Calculated properties

[r²SCAN+rVV10] caesium metaarsenite (CsAsO2) (space group P2_1): ΔEf = -1.66 eV atom⁻¹
[r²SCAN] NiMnP (space group P-62m): ΔEf = -0.64 eV atom⁻¹
[r²SCAN] NaSbSCl2 (space group Cmcm): ΔEf = -1.14 eV atom⁻¹
[r²SCAN] Ni2MgCe2 (space group P4/mbm): ΔEf = -0.25 eV atom⁻¹
[PBEsol] rocksalt yttrium monoselenide: ΔEf = -1.86 eV atom⁻¹
[r²SCAN+rVV10] ordered In0.5Ga0.5S (space group R3m): ΔEf = -0.69 eV atom⁻¹
[r²SCAN] Ir12Ba7B12 (space group R-3m): ΔEf = -0.60 eV atom⁻¹
[r²SCAN+rVV10] low-temperature triclinic iridium ditelluride: ΔEf = -0.31 eV atom⁻¹
[HSE06] AlCuAsI (space group Pmm2): ΔEf = -0.28 eV atom⁻¹
[r²SCAN+rVV10] ScGe2As3S (space group P3m1): ΔEf = -0.56 eV atom⁻¹
[r²SCAN] Ga3Ir (space group P6_3/mmc): ΔEf = -0.29 eV atom⁻¹ [experiment: Ga3Ir (P42/mnm): formation enthalpy -165 kJ/mol (298 K, direct synthesis calorimetry)]
[r²SCAN] SnPtLi2 (space group P4_2/mmc): ΔEf = -0.66 eV atom⁻¹
[r²SCAN] niobium dioxide fluoride (NbO2F) (space group Pmma): ΔEf = -3.06 eV atom⁻¹
[r²SCAN] Zn4LiN3 (space group P3m1): ΔEf = -0.13 eV atom⁻¹
[rev-vdW-DF2] MgBiI2 (space group R-3m): ΔEf = -0.78 eV atom⁻¹
[r²SCAN+rVV10] PbThI6 (space group P-31c): ΔEf = -1.11 eV atom⁻¹
[rev-vdW-DF2] SrI2F (space group P4/nmm): ΔEf = -2.16 eV atom⁻¹
[r²SCAN] SrPtTl2 (space group Cmcm): ΔEf = -0.54 eV atom⁻¹
[LDA] SnHgLi2 (space group I4/mmm): ΔEf = -0.43 eV atom⁻¹
[r²SCAN] ZnSr3N (space group Pm-3m): ΔEf = -0.40 eV atom⁻¹
[r²SCAN] lithium azide (LiN3) (space group R-3m): ΔEf = -0.12 eV atom⁻¹ [experiment: LiN3 (C2/m): formation enthalpy 0.028 eV/atom (298 K)]
[r²SCAN+rVV10] dihafnium selenide (Hf2Se) (space group P6_3/mmc): ΔEf = -0.96 eV atom⁻¹
[r²SCAN+rVV10] ordered Mg0.5Hg1.5F3 (space group R32): ΔEf = -2.13 eV atom⁻¹
[r²SCAN] HoNbO4 (space group C2/c): ΔEf = -3.49 eV atom⁻¹